Calculated properties

1. MnNbSb2 (manganese niobium antimonide) (space group P-3m1): DFT-PBEsol electronic density of states near the Fermi level (within about 0.2 eV) 0.653 states/eV per atom, mean Fermi velocity ⟨vF⟩ 2.889 10⁵ m/s, degree of spin polarisation around EF -27.78 %, max. atomic spin moment ms 3.134 μB
2. ScCu2AlO4 (scandium copper aluminum oxide) (space group P-3m1): DFT-PBEsol bulk elastic modulus 160 GPa
3. InGaN2 (space group Pmc21): DFT (LDA) mean atomic volume 13.1 Å³ per atom
4. Ir3NiSi8 (space group R-3m): PET-OMat-S (machine-learned potential) C44 39.60 GPa, Voigt-Reuss-Hill Poisson ratio ν_VRH 0.403, longitudinal sound speed in the polycrystalline material 5.212 km s⁻¹, polycrystalline shear wave velocity 2.103 km s⁻¹, θD from elastic constants 286.9 K
5. Sr2RuO2S2 (space group Imm2): vdW-DF-C09 formation energy -1.84 eV per atom
6. Ag6STeCl2 (space group C2): DFT-PBE hole conductivity effective mass (directional harmonic mean) 0.356 m_e
7. InSc4Al2N7 (indium scandium aluminum nitride) (space group I4mm): DFT-PBE formation energy -1.27 eV per atom
8. Si2SnGe (space group P31m): DFT-PBEsol mean atomic volume 23.9 Å³ per atom
9. Pb3Hf2SnO9 (lead hafnium tin oxide) (space group Pm), at the lattice parameters of Pb3Ti2SnO9: DFT-r2SCAN (remark: doubtful) hole conductivity effective mass (directional harmonic mean) 0.682 m_e
10. RuCo2NiSi8 (ruthenium cobalt nickel silicide) (space group P4/mmm): DFT-PBEsol mean atomic volume 13.2 Å³ per atom
11. YSc2AlN4 (yttrium scandium aluminum nitride) (space group P2/m): PET-OMAD-S (machine-learned potential) VRH shear modulus G 128.0 GPa, VRH Young's modulus 314.2 GPa, Voigt-Reuss-Hill Poisson ratio ν_VRH 0.227, longitudinal sound speed in the polycrystalline material 8.708 km s⁻¹, polycrystalline shear wave velocity 5.175 km s⁻¹, θD from elastic constants 758.7 K
12. VSnS2Se2 (space group P3m1), -1.6% biaxial strain in the (0001) plane: DFT (LDA) magnetic moment 0.16 μB per atom
13. InTiF4 (indium titanium fluoride) (space group P-43m): DFT-HSE06 max. atomic spin moment ms 0.906 μB
14. Cr3GaO (chromium gallium oxide) (space group Pm-3m), at 15 GPa: DFT-PBEsol length of lattice vector a 3.716 Å, density ρ 7.821 g/cm3, mean NN distance 2.012 Å, shortest O–neighbor distance in the first coordination shell 1.858 Å, maximum first-shell O–neighbour separation r_max 1.858 Å, change in cell volume -5.294 %
15. Ti2S3Se (space group P3m1), at the lattice parameters of Mo2S3Se: PBE+D3(BJ) electronic density of states near the Fermi level (within about 0.2 eV) 0.368 states/eV per atom
16. Mg4MnCdTl intermetallic (space group P-1): DFT-PBE length of lattice vector a 6.207 Å, lattice constant b 7.284 Å, lattice constant c 8.082 Å
17. CaIrS2O (space group Cmcm), at 2.5 GPa: r2SCAN0 calculated bandgap 0.00 eV
18. Cu2BiSbO4 (space group P21/m): PBE+D4 formation energy -0.68 eV per atom
19. CrN (chromium nitride) (space group I4/mmm), (001) biaxial strain, ε = +1.2%: DFT-PBE mean atomic volume 9.1 Å³ per atom; vs expt.: unstrained CrN (Fm-3m): volume 8.92 Å³/atom (diffraction)
20. Mg2HgZnO4 (space group Imm2): MACE-MPA-0 (machine-learned potential) mean atomic volume 11.9 Å³ per atom
21. Hf3Ta2S2Se8 (space group Cm), +1% biaxial strain in the (010) plane: PBE+D3(BJ) maximum first-shell Hf–neighbour separation r_max 2.726 Å, ε⊥ (normal to the (010) plane) -0.262 %
22. AgH4BiO4 (space group P2/m): PBE+D3(BJ) formation energy -0.86 eV per atom
23. PbTa2O6 (space group Pnma), +1.6% uniaxial strain along [001], other dimensions held: DFT-PBEsol mean NN distance 2.017 Å, shortest Pb–neighbor distance in the first coordination shell 2.570 Å, maximum first-shell Pb–neighbour separation r_max 2.761 Å
24. Ta3NbC2 (tantalum niobium carbide) (space group P21/m): WC electronic density of states near the Fermi level (within about 0.4 eV) 0.335 states/eV per atom
25. 6H-ZnSe: PET-OMat-S (machine-learned potential) mean atomic volume 23.6 Å³ per atom; vs expt.: ZnSe (F-43m): volume 22.55 Å³/atom (diffraction)
26. Ba3PbHf2O9 (barium lead hafnium oxide) (space group P4/mmm): MACE-MPA-0 (machine-learned potential) lowest Γ-point phonon frequency excluding acoustic modes (imaginary reported as negative) 57.64 cm^-1
27. TaNb3S8 (space group P2/m): DFT-PBEsol electronic density of states near the Fermi level (within about 0.4 eV) 0.553 states/eV per atom
28. MgAg4Cd2Sn intermetallic (space group R-3m): TPSS electronic density of states near the Fermi level (within about 0.2 eV) 0.269 states/eV per atom
29. Sc4InAlN6 (space group C2/m), -1% uniaxial strain along [001]: PBE0 calculated minimum direct band gap 2.786 eV
30. Fe3Co4Ni2Si3 (iron cobalt nickel silicide) (space group P-3m1): RPBE magnetic moment 1.16 μB per atom
31. B2 TiRu: DFT-PBE mean atomic volume 14.6 Å³ per atom; vs expt.: volume 14.42 Å³/atom (diffraction)
32. AgGaTe2 (silver gallium telluride) (space group I-42d): HSE06@PBE calculated minimum direct band gap 1.112 eV; vs expt.: band gap 1.32 eV (chalcopyrite, 298 K, direct)